Simulation summary

- ordered Hf0.8Zr0.2Se2, two-dimensional crystal, +0.75% biaxial strain in its plane: optPBE-vdW direction-averaged hole mass mh (harmonic mean) 0.188 m₀
- C14H10Br2 [P21/c, #14]: DFT-r2SCAN direction-averaged hole mass mh (harmonic mean) 5.544 m₀
- ordered Hg0.5Zn0.5S [R3m, #160]: PBEsol+D3(BJ) direction-averaged hole mass mh (harmonic mean) 0.176 m₀
- FNbO3Tl2 [I4mm, #107]: LAK direction-averaged hole mass mh (harmonic mean) 1.728 m₀
- La2GeCl2 [R-3m]: vdW-DF-C09 (remark: doubtful: the gap is so narrow that the bands may be inverted) direction-averaged hole mass mh (harmonic mean) 0.761 m₀
- S2Sc2Te [Immm, #71]: DFT-PBEsol direction-averaged hole mass mh (harmonic mean) 0.249 m₀, Hill shear modulus 32.23 GPa, isotropic Young's modulus in the Voigt–Reuss–Hill (VRH) scheme 80.49 GPa, Poisson's ratio (Voigt–Reuss–Hill average) 0.249, longitudinal wave speed cL in a polycrystal 4.987 km s⁻¹
- brannerite-type O6V2Zn: DFT-r2SCAN (remark: doubtful) direction-averaged hole mass mh (harmonic mean) 1.257 m₀
- BeMg3S2Se2 [R3m, #160], -2.25% biaxial strain in the (10-10) plane, other dimensions held: DFT-r2SCAN direction-averaged hole mass mh (harmonic mean) 0.633 m₀, total energy per atom referenced to zero strain 10.62 meV/atom, average in-plane stress (tensile positive) -3.525 GPa
- C4H6N2Se3 [P21/c, #14]: r²SCAN+D4 direction-averaged hole mass mh (harmonic mean) 5.294 m₀
- delafossite AlCuO2 [R-3m, #166], +2% uniaxial strain along [0001]: DFT-HSE06 (remark: doubtful: two programs disagree under PBEsol) direction-averaged hole mass mh (harmonic mean) 2.757 m₀ [measured: unstrained AlCuO2 (delafossite 3R, R-3m): hole mass 0.9 m_e (single crystal, in the basal plane, 300 K, ARPES)]
- BiHRbY [R3m, #160], on the lattice of RbInBiH: HSE12s (remark: doubtful) direction-averaged hole mass mh (harmonic mean) 1.494 m₀
- Cs2SrCdSb2 [P-4m2]: MS2 direction-averaged hole mass mh (harmonic mean) 0.639 m₀
- NiO6SSr [P312, #149]: DFT-PBEsol direction-averaged hole mass mh (harmonic mean) 2.504 m₀
- Ba2BrSb [R-3m, #166]: EV93 (remark: doubtful) direction-averaged hole mass mh (harmonic mean) 0.862 m₀
- Nb2Rh2SbTl [I-42d, #122]: MS0 direction-averaged hole mass mh (harmonic mean) 0.317 m₀
- Na3O4Sb [I-43m, #217]: DFT-PBEsol direction-averaged hole mass mh (harmonic mean) 2.220 m₀
- Rb2AgBr7 [I4/mmm]: MS-PBEl direction-averaged hole mass mh (harmonic mean) 0.607 m₀
- AuH6LiRb2 [I4/mmm, #139], +0.5% uniaxial strain along [100]: TASK (remark: doubtful) direction-averaged hole mass mh (harmonic mean) 1.097 m₀
- ordered CdS0.8Se0.2 [R3m, #160], -0.5% biaxial strain in the (0001) plane: DFT-PBEsol direction-averaged hole mass mh (harmonic mean) 0.293 m₀, total energy per atom referenced to zero strain 0.522 meV/atom, average in-plane stress (tensile positive) -0.484 GPa
- Al2Mg2Se5 [P-3m1, #164], at 1 GPa: DFT (LDA) direction-averaged hole mass mh (harmonic mean) 0.568 m₀
- Al2PSb [I-42d], -2.4% uniaxial strain along [100]: GLLB-SC direction-averaged hole mass mh (harmonic mean) 0.342 m₀
- ordered MgS0.25Se0.25Te0.5 [C2/m, #12]: AM05 direction-averaged hole mass mh (harmonic mean) 0.300 m₀
- In4AlAs5 [Cm]: DFT-r2SCAN direction-averaged hole mass mh (harmonic mean) 0.090 m₀
- CCuN [P6mm, #183]: rev-vdW-DF2 direction-averaged hole mass mh (harmonic mean) 2.267 m₀, median optical transition energy 4.118 eV
- La4InGa3O12 [P-1]: rMS-RPBEl (remark: doubtful) direction-averaged hole mass mh (harmonic mean) 1.206 m₀
- BaGa2P2O7 [R32]: LAK (remark: doubtful: the cell's symmetry or starting geometry may have kept it from a lower structure) direction-averaged hole mass mh (harmonic mean) 1.204 m₀
- CH4N2Se [Pmc21, #26]: r²SCAN+D3(BJ) direction-averaged hole mass mh (harmonic mean) 1.129 m₀
- C4H9PO4S [Pc, #7], +3% uniaxial strain along [001]: r²SCAN+D3(BJ) direction-averaged hole mass mh (harmonic mean) 1.875 m₀, total energy per atom referenced to zero strain 0.375 meV/atom, σ (uniaxial, tension positive) 0.380 GPa
- BiGe2ScTe5 [P3m1, #156], -3% biaxial strain in the (0001) plane: r²SCAN+rVV10 direction-averaged hole mass mh (harmonic mean) 0.206 m₀, total energy per atom referenced to zero strain 15.87 meV/atom, average in-plane stress (tensile positive) -2.907 GPa
- Li2MgS4Ti [I-4, #82]: DFT-r2SCAN direction-averaged hole mass mh (harmonic mean) 1.545 m₀
- HfO8Sn3 [C222, #21]: DFT-r2SCAN (remark: doubtful: two programs disagree under PBEsol) direction-averaged hole mass mh (harmonic mean) 2.665 m₀
- AuCsSe2 [P4/mbm, #127]: TASK (remark: doubtful) direction-averaged hole mass mh (harmonic mean) 1.333 m₀